Computed values

Within HSE06, a (11-20)-oriented CuCrS2 surface (R3m, rhombohedral) (7.0 Å thick film) is found to have a calculated band gap of 0.89 eV. In the lab, CuCrS2 (R3m) shows a band gap of 0.83 eV (nanostructure, UV-vis-NIR absorption).
Co substituting for Al (6-fold site) in InGaAl2O6 (Cm) (1 in 6) was studied in PBEsol, where its substitution energy equals 6.13 eV.